| crystal | symmetry | case | observed | theory | remark | result |
|---|---|---|---|---|---|---|
| Fe2Mo | P63/mmc, #194 | - | a = 4.73, c = 7.76 Å (powder) | DFT-PBEsol | doubtful | lattice constant a 4.615 Å; lattice constant c 7.633 Å; density 9.796 g/cm³; mean distance to the nearest neighbour 2.413 Å; shortest distance between two atoms 2.251 Å |
| LaScGa2 | Fm-3m, #225 | neutral Ga vacancy, relative to the pure elements, supercell of 32 atoms | - | DFT-r2SCAN | doubtful | formation energy 1.38 eV |